r2SCAN+D3 predicts that rhombohedral BiFeO3 (R3c, No. 161) has a Fe spin moment of 3.74 μ_B. In the lab, it shows an ordered moment of 3.75 μB (R3c, for Fe).
r2SCAN with its own U and V gives spinel Fe2GeO4 (r2SCAN+U relaxed structure) a Fe spin moment of 3.51 μ_B. Measurements on it find an ordered moment of 4.05 μB (for Fe, 1.8 K, neutron powder diffraction).
LAK predicts that triclinic Fe2B2O5 (P-1, No. 2) has a Fe spin moment of 3.42 μ_B.
LAK gives cubic LaFe4Sb12 (Im-3, No. 204) a Fe spin moment of 2.53 μ_B.
rVV10 gives monoclinic Pb4FeSb6S14 (P21/c, No. 14) a Fe spin moment of 0.00 μ_B.
DFT (PBEsol) gives Tb3Fe5O12 (Ia-3d) (remark: 4f moments left out) a Fe spin moment of 3.43 μ_B.
HSE06 hybrid DFT predicts that D03 Fe3Al has a Fe spin moment of 3.20 μ_B. Experiment gives it an ordered moment of 2.14 μB (D03, for Fe, the other Fe site, not Fe1).
r2SCAN+D4 gives hexagonal Fe2BP3O12 (P63/m, No. 176) a Fe spin moment of 3.92 μ_B.